Task: estimate the LAK result for Ba2FeNbO6 (P4/mmm) (+0.8% biaxial strain in the (110) plane).
Answer: net magnetic moment μ 0.48 μ_B/atom

Q: What does r²SCAN+D3(BJ)-ATM give for ordered Na0.75Li0.25NbO3 (C2, no. 5) (+1.5% biaxial strain in the (001) plane)?
A: The average volume per atom is 13.7 Å³ per atom.

Task: estimate the r2SCAN meta-GGA result for ordered Mg0.5Cd0.5S0.25Se0.25Te0.5 (Pmm2, no. 25).
Answer: average volume per atom 29.8 Å³ per atom

Q: What does PET-OMAD-S+D3(BJ) (machine-learned potential) give for ordered GeS1.5Se0.5 (P3m1, no. 156)?
A: The K0 is 49 GPa.

Q: What does DFT (PBE) give for Pt3Si4Ti (Pm, no. 6) (at 6 GPa)?
A: The electronic density of states near the Fermi level (within about 0.2 eV) is 0.564 states/eV per atom.

Task: estimate the DFT (PBE) result for Al7Fe2Sr3 (R-3m, no. 166).
Answer: unit cell dimension a 5.746 Å and cell parameter along the c axis 26.21 Å

Task: estimate the DFT (PBEsol) result for γ-Ni (no spin).
Answer: unit cell dimension a 3.456 Å, crystal density 9.448 g/cm^3 and average nearest-neighbor distance 2.443 Å
Experimentally, Ni (Fm-3m) has a density of 8.9 g/cm³ (fibre). Experimentally, Ni (fcc, Fm-3m) has a = 3.52 Å (298 K).

Task: estimate the DFT (PBEsol) result for FeRu (Cm, no. 8) (-0.5% biaxial strain in the (001) plane) (remark: doubtful).
Answer: unit cell dimension a 8.407 Å, b-axis lattice constant 2.561 Å, cell parameter along the c axis 7.174 Å, crystal density 11.16 g/cm^3, average nearest-neighbor distance 2.498 Å and shortest Fe–X distance (X in the first shell) 2.483 Å

Task: estimate the DFT (PBEsol) result for Rb2KVO8 (I-42m).
Answer: elastic constant C33 47.16 GPa, elastic constant C44 12.69 GPa, νH 0.315, longitudinal sound velocity vl (polycrystalline) 3.863 km/s, polycrystalline shear wave velocity 2.006 km/s and Debye temperature ΘD from the average sound velocity 270.0 K

Q: What does r2SCAN meta-GGA give for anatase O2Ti (-2.25% uniaxial strain along [001])?
A: The average volume per atom is 11.3 Å³ per atom.
When unstrained O2Ti (I41/amd) is measured, the volume is 11.17 Å³/atom (diffraction).

Q: What does GW (G0W0 from PBE) give for rock-salt BaTe (Fm-3m) (+2.4% uniaxial strain along [001])?
A: The computed minimum vertical band gap is 3.050 eV.

Task: estimate the MACE-MPA-0 (machine-learned potential) result for Ta3NbRu4 (Pmmm).
Answer: G_VRH 66.79 GPa, polycrystalline Young's modulus (Hill) 181.2 GPa, νH 0.357, longitudinal sound velocity vl (polycrystalline) 4.740 km/s, polycrystalline shear wave velocity 2.238 km/s and Debye temperature ΘD from the average sound velocity 296.4 K

Task: estimate the r²SCAN+D3(BJ) result for Se3Zr (P21/m, no. 11) (+2% uniaxial strain along [010]).
Answer: E_strained − E_unstrained 3.538 meV per atom and applied uniaxial stress (σ > 0 for tension) 2.372 GPa

Task: estimate the DFT (PBEsol) result for 2H-Si0.5Ge0.5 (remark: doubtful).
Answer: E − E(I-4m2) -185.0 meV per atom

Q: What does r2SCAN meta-GGA give for ordered SrHf0.5Ti0.5O3 (Amm2, no. 38) (+3% shear strain between [001] and [100]) (remark: doubtful)?
A: The harmonic mean of the directional hole effective masses is 1.352 m0.

Q: What does DFT-LDA give for H2PbCr2As2O10 (C2/m)?
A: The net magnetic moment μ is 0.35 μ_B/atom.

Task: estimate the HSE06@PBE result for B6N5P (Cm) (-2.4% biaxial strain in the (001) plane).
Answer: computed band gap Eg 1.71 eV

Task: estimate the r2SCAN meta-GGA result for TaNbSi2 (R-3m).
Answer: electronic density of states near the Fermi level (within about 0.2 eV) 0.580 states/eV per atom and ⟨vF⟩ 5.234 10⁵ m/s

Q: What does DFT (PBEsol) give for wurtzite ZnS (P63mc)?
A: The unit cell dimension a is 3.783 Å, the cell parameter along the c axis is 6.212 Å, the crystal density is 4.203 g/cm^3, the average nearest-neighbor distance is 2.320 Å, the shortest S–X distance (X in the first shell) is 2.320 Å and the distance from sulfur to the furthest atom in its first coordination sphere is 2.323 Å.
When it is measured, a = 3.814, c = 6.258 Å (wurtzite, 298 K) and the density is 4.089 g/cm³ (wurtzite 2H, X-ray density).

Q: What does DFT-LDA give for ordered YTa0.5Nb0.5O4 (C2, no. 5) (remark: doubtful: it includes the strain energy of another functional's geometry)?
A: The formation enthalpy is -3.71 eV atom⁻¹.

Q: What does PET-OMat-S (machine-learned potential) give for AlB3N4 (Imm2, no. 44) (remark: doubtful: it includes the strain energy of another functional's geometry)?
A: The formation enthalpy is -0.88 eV atom⁻¹.

Q: What does DFT (PBE) give for Mg14AlSb (P-6m2) (-3.6% biaxial strain in the (10-10) plane)?
A: The cell parameter along the c axis is 9.779 Å, the crystal density is 2.353 g/cm^3, the average nearest-neighbor distance is 3.034 Å, the shortest Mg–X distance (X in the first shell) is 3.011 Å, the distance from magnesium to the furthest atom in its first coordination sphere is 3.303 Å and the out-of-plane strain ε⊥ for the (10-10) orientation is 3.270 %.

Task: estimate the WC result for L12 Fe3Ga.
Answer: net magnetic moment μ 1.70 μ_B/atom

Q: What does DFT-LDA give for Mo3S4Se4V (P3m1, no. 156) (+1% biaxial strain in the (0001) plane)?
A: The computed band gap Eg is 0.00 eV.

Task: estimate the DFT (PBE) result for ordered Hf0.5Zr0.5O2 (P-4m2, no. 115) (+3% biaxial strain in the (001) plane, other dimensions held).
Answer: average nearest-neighbor distance 2.098 Å, shortest Hf–X distance (X in the first shell) 2.093 Å and distance from hafnium to the furthest atom in its first coordination sphere 2.093 Å

Task: estimate the DFT (PBE) result for BaO6Sc2Ti (R32, no. 155) (at 10 GPa).
Answer: average volume per atom 12.5 Å³ per atom

Q: What does SevenNet-l3i5 (machine-learned potential) give for Au2AsPO8 (C2) (+1.5% biaxial strain in the (001) plane)?
A: The E_strained − E_unstrained is 0.998 meV per atom and the mean in-plane normal stress in the tension-positive convention is 0.668 GPa.

Q: What does DFT (PBEsol) give for LuMgOsY (F-43m, no. 216) (+1.6% uniaxial strain along [110])?
A: The average volume per atom is 20.8 Å³ per atom.

Task: estimate the DFT (PBEsol) result for O5Ta2 (C2/m, no. 12).
Answer: average Ta-site bond length (6 nearest neighbors) 1.991 Å

Q: What does PET-OMat-S (machine-learned potential) give for NbV2 (P-3m1, no. 164)?
A: The average volume per atom is 15.6 Å³ per atom.

Task: estimate the EAM (force field) result for Co5CuPt2 (P3m1, no. 156) (+1% biaxial strain in the (0001) plane).
Answer: E_strained − E_unstrained 2.107 meV per atom and mean in-plane normal stress in the tension-positive convention 2.785 GPa

Task: estimate the DFT (PBE) result for La6Mn6Si17 (I-43m, no. 217).
Answer: largest atomic spin magnetic moment 2.900 μB